Computed values

| compound | symmetry | theory | remark | highest optical phonon frequency at Γ [1/cm] | lab value |
|---|---|---|---|---|---|
| K2AuFeH6 | No. 123 | PET-OMat-S (machine-learned potential) | without LO-TO splitting | 1598 | - |
| rutile germanium dioxide | No. 136 | PET-OMat-S (machine-learned potential) | without LO-TO splitting | 781 | highest zone-centre phonon 870 cm⁻¹ (rutile, B2g Raman) |
| orthorhombic tridymite (SiO2) | C2221 | SevenNet-l3i5+D3(BJ) (machine-learned potential) | without LO-TO splitting | 1217 | SiO2 (P42/mnm): highest zone-centre phonon 966.2 cm⁻¹ (Raman) |
| KSrCO3F | No. 187 | PBEsol | without LO-TO splitting | 1429 | - |